DFT-PBE gives CoNi3Si8 in R-3m (+2.25% shear strain between [1-100] and [11-20]) an electronic DOS in a window of about ±0.4 eV centered on the Fermi energy of 0.234 states/eV per atom, a strain energy of 1.457 meV atom⁻¹ and a shear stress component of 1.610 GPa. MACE-MPA-0 (machine-learned potential) gives Rb4SeS4 in P-43m a minimum optical phonon frequency ω_min at the Γ point (imaginary modes negative) of 30.68 1/cm. DFT-PBEsol gives ordered Hf0.75Zr0.25 in Pmm2 (pressurized to 2 GPa) an average volume per atom of 21.5 Å³/atom. RPBE gives ordered Ga0.5Al0.5P in P-4m2 ((001)-plane biaxial strain: +1%) an average volume per atom of 21.8 Å³/atom. B3LYP gives ordered ScGa0.5Al0.5S3 in R3 (ε_[0001] = +1%, uniaxial) a calculated Eg of 2.95 eV. DFT-PBE gives WTeO3Se3 in Cmm2 (pressurized to 2 GPa) an electronic DOS in a window of about ±0.2 eV centered on the Fermi energy of 0.621 states/eV per atom. DFT-PBEsol predicts that Pt3S4 in Fd-3m has a crystallographic density Dx of 9.655 g/cc, an avg. NN distance rNN of 2.340 Å, a unit-cell edge length a of 9.938 Å and a mean first-shell distance at the Pt site of 2.374 Å. DFT-r2SCAN gives K3AgCr2O8 in P-3m1 (remark: doubtful) an electron effective mass of 3.28 m_0. HSE06@PBE gives germanium difluoride in P2_12_12_1 ((100)-plane biaxial strain: -3%) a calculated Eg of 5.13 eV. DFT-PBE gives TaVTe8 in P422 ((110)-plane biaxial strain: +2.4%) a net spin moment of 0.07 Bohr magnetons per atom. DFT-PBEsol gives CsSbP2O8 in P-3 (-0.8% uniaxial strain along [0001]) a mean lateral strain ε_lat of 0.136 %. SCAN gives gallium(III) sulfide in Imm2 (pressurized to 6 GPa) an average volume per atom of 19.4 Å³/atom. In experiments on Ga2S3 (Cc) at ambient pressure, the volume is 21.34 Å³/atom (294 K, diffraction).